DFT results

Ge2Bi3SbTe8 [Pm, No. 6] | optB88-vdW | electron band mass 0.11 m0
CdTe [P42/mnm], (100) surface, 11.9 Å film | vdW-DF-cx | conduction band minimum below the vacuum level 3.98 eV [measured: CdTe (F-43m): electron affinity 4.28 eV]
(110)-oriented NiPdSb surface [F-43m, No. 216], 8.3 Å thick film | LDA (remark: doubtful: it includes the strain energy of another functional's geometry) | surface energy per unit area 1.39 J m-2
(11-20)-oriented Ir2Mg4GeSi surface [P-6m2, No. 187], 6.3 Å thick film | PBEsol | work function φ 4.15 eV
CrAgO3F [C2/m, No. 12], nanosheet, 2 layers thick | HSE06+D3 | calculated VBM–CBM gap 3.26 eV
BiLa3O3 [C2/m, No. 12] | HSE06 | calculated largest eigenvalue gap in the neighborhood of the Fermi level 1.101 eV | calculated E_LUMO − E_HOMO 1.101 eV
(11-20)-oriented Zn6Ir2Mg surface [R-3m, No. 166], 14.6 Å thick film | r2SCAN+SOC (remark: doubtful: it includes the strain energy of another functional's geometry) | surface energy per unit area 1.16 J m-2
(110)-oriented AlGaSb2 surface [I-42d, No. 122], 17.4 Å thick film | r2SCAN+D4 | calculated VBM–CBM gap 0.85 eV